First-principles data

| Formula | Space group | System | Method | Result | measured |
|---|---|---|---|---|---|
| GaN2Y3 | P63/mmc | - | HSE06 | net spin moment 0.0 μ_B/atom | - |
| TiW(010) surface | Cmmm | - | the study of adsorption in HSE06 (starting from r2SCAN's structures) | DFT-HSE06 adsorption energy of atomic hydrogen -1.18 eV | - |
| Ba3O9PbTa2 | P-3m1 | - | r²SCAN | enthalpy of formation -3.0 eV/atom | - |
| 1T-S2Ti | - | no spin | rev-vdW-DF2 | ρ_calc 3.30 g/cm^3; N(E_F) 0.139 per eV per atom | S2Ti (P-3m1): density 3.28 g/cm³ |
| Gd2MoO6 | C2/c | neutral Mo vacancy, Mo-rich | r²SCAN | E_form 12.0 eV | - |
| CaO6PdTe | P-31c | - | r2SCANh | V/N 13 Å³/atom | - |
| baddeleyite-type HfO2 | - | start: r²SCAN | GW (G0W0 from r2SCAN) | calculated electronic band gap 6.2 eV | band gap 5.7 eV (monoclinic) |
| CeMnNa2O4 | P2/m | - | r2SCAN+U | net spin moment 0.0 μ_B/atom | - |
| Li2SnI6 | P-31c | - | HSE06 | calculated electronic band gap 1.4 eV | - |
| Ca2Ge3O8 | C2/m | - | r²SCAN | B_0 148 GPa | - |
| A-site-ordered perovskite Cu3Fe4NdO12 | - | - | r2SCAN+U | V/N 10 Å³/atom | volume 9.92 Å³/atom (300 K, diffraction) |
| W11Al4 | P-1 | (211) surface | r²SCAN | vacuum work function 4.8 eV | - |
| CrB-type YGe | Cmcm | - | derived from r2SCAN, and from the RPA on the lowest face (on RPBE's orbitals, with r2SCAN's relaxation) | shear modulus × atomic spacing / surface energy (RPA) 14.1 | - |
| InS6Y3(021) surface | Cmc21 | - | r2SCAN+rVV10 | surface energy 0.8 J/m^2 | - |
| Nb5S2 | I4/mmm | - | r2SCAN+D4 | G 35 GPa; Young's modulus E 93 GPa | - |
| O5Sc2Sn | C2/c | - | HSE06 | calculated smallest direct gap 5.12 eV; calculated energy gap including spin-orbit interaction 5.12 eV; ρ_calc 4.51 g/cm^3; decomposition energy ΔE_d (compound minus competing phases) 26 meV/atom | - |
| O4PbZr | Cmmm | - | r2SCAN+rVV10 | B_0 182 GPa | - |
| O8P2SrTi | C2/c | - | r2SCAN+rVV10 | calculated electronic band gap 3.2 eV | O8P2SrTi (phase not stated): optical gap 3.6 eV (UV absorption edge, UV-Vis absorption) |
| Al4NiZn | I41/amd | - | r²SCAN | net spin moment 0.0 μ_B/atom | - |
| anticotunnite Mg2Si(100) surface | - | - | r²SCAN | vacuum work function 3.1 eV | - |
| O88Sr7Ta32Zn | P312 | - | r²SCAN | net spin moment 0.0 μ_B/atom | - |
| MgHgO2 | R-3m | (01-12) surface | r²SCAN | ionization energy 6.1 eV | - |
| chalcopyrite MgP2Si | I-42d | - | r2SCAN+rVV10 | V/N 21 Å³/atom | volume 20.65 Å³/atom (diffraction) |
| Pd8Te(301) surface | I4/mmm | - | r²SCAN | surface energy 1.2 J/m^2 | - |
| AsGd2I2 | P-3m1 | - | HSE06 | calculated electronic band gap 0.0 eV | - |
| CTi3Zn3 | Fd-3m | - | r²SCAN | V/N 14 Å³/atom | - |
| In4SnSe4 | Pa-3 | interstitial H | the study of a defect (r2SCAN, against HSE06's band edges) | E_form (mid-gap Fermi level, growth conditions favoring the defect) 1.05 eV | - |
| In4SnSe8 | R3m | - | r2SCANh | calculated electronic band gap 0.6 eV | - |
| BaNaO7ScSi2 | P21/m | - | HSE06 | calculated smallest direct gap 6.44 eV | - |
| O5PaSb | C2/c | point defect H(i) | r2SCAN, against HSE06's band edges | defect donor level below the conduction band edge 0.85 eV; ionisation energy of the defect's deepest level with respect to the closer band edge 0.85 eV; formation energy of interstitial H⁺ with the Fermi level at the valence band maximum -2.07 eV | - |
| In3AsP2 | Cc | - | r2SCAN+rVV10 | V/N 26 Å³/atom | - |
| Ag2HgSSe3Si | Cm | point defect H(i) | the study of a defect in HSE06 (with r2SCAN+rVV10's lattice and size correction) | formation energy of interstitial H⁺ at the valence band maximum (HSE06, relative to H2 gas) 0.46 eV | - |